Calculated properties

Calculations on Ru with DFT (r2SCAN) yield a Debye temperature from elastic constants of 573.3 K. Experimentally, it has a Debye temperature of 555 K (compiled low-temperature limit).